Simulation summary

When YS (Fm-3m) is measured, the volume is 20.65 Å³/atom (diffraction).
Q: What does r2SCAN meta-GGA give for rock-salt yttrium monosulphide (space group Fm3̄m)?
A: The average volume per atom is 21.1 Å³ per atom.

As measured, NaSbO3 (R-3) has a volume of 12.92 Å³/atom (diffraction).
Q: What does MACE-MPA-0 (machine-learned potential) give for brizziite (sodium metaantimonate)?
A: The average volume per atom is 13.4 Å³ per atom.